Task: estimate the r2SCAN+rVV10 result for a (100) slab of NiPdO₄ (P2/c).
Answer: electron affinity at the semilocal level 6.98 eV and IE (semilocal DFT) 8.16 eV

Task: estimate the HSE06+D3 result for KLi₂Bi (Fm-3m).
Answer: average volume per atom 22.0 Å3/atom

Task: estimate the r2SCAN result for P in +3.5% strained Si(001) in the presence of Cl (Δμ = 0 eV).
Answer: γ 0.380 J/m², mean surface stress 0.253 N/m, margin to a phase boundary 1.00 eV and ΔE (segregation) -0.328 eV

Q: What does r2SCAN give for Al3GaSb4 on GaSb at +0% strain, cation first (remark: positive if it keeps its carrier in the second material)?
A: The valence band discontinuity is 0.259 eV and the CBO is 0.0471 eV.

Q: What does DFT-r2SCAN give for Tl2Cu11Se7 (I4/mmm)?
A: The mass density is 7.51 g/cm³, the decomposition energy ΔE_d (compound minus competing phases) is 84 meV atom⁻¹, the cohesion energy is 3.38 eV atom⁻¹ and the density of states at the Fermi level is 0.31 per eV per atom.

Q: What does DFT-r2SCAN give for ZrRhP (Pnma)?
A: The mass density is 8.15 g/cm³, the decomposition energy ΔE_d (compound minus competing phases) is -185 meV atom⁻¹, the cohesion energy is 6.23 eV atom⁻¹ and the density of states at the Fermi level is 0.08 per eV per atom.

Q: What does r2SCAN+rVV10 give for Ag₂ZrBr₆ (R-3)?
A: The exfoliation energy (E_exf) is 13.2 meV/Å².

Task: estimate the DFT-r2SCAN result for Ba3Mo2O9 (P63/mmc).
Answer: heat of formation -2.78 eV atom⁻¹

Q: What does DFT-r2SCAN give for a (001) slab of ReP₂ (C2/m)?
A: The E_vac − E_F is 5.67 eV.

Q: What does RPBE give for a (0001) slab of Ni₇Pb₄As₆ (R-3m)?
A: The RPBE-calculated hydrogen adsorption energy ΔE_H* is 0.47 eV.

Measurements on EuF3 (Pnma) find a volume of 12.74 Å³/atom (diffraction).
Task: estimate the DFT-r2SCAN result for europic fluoride (EuF₃) (P6₃/mmc).
Answer: average volume per atom 12.3 Å3/atom

Task: estimate the r2SCAN+rVV10 result for a (01-13) slab of CuScS₂ (P3m1).
Answer: surface energy 0.77 J/m²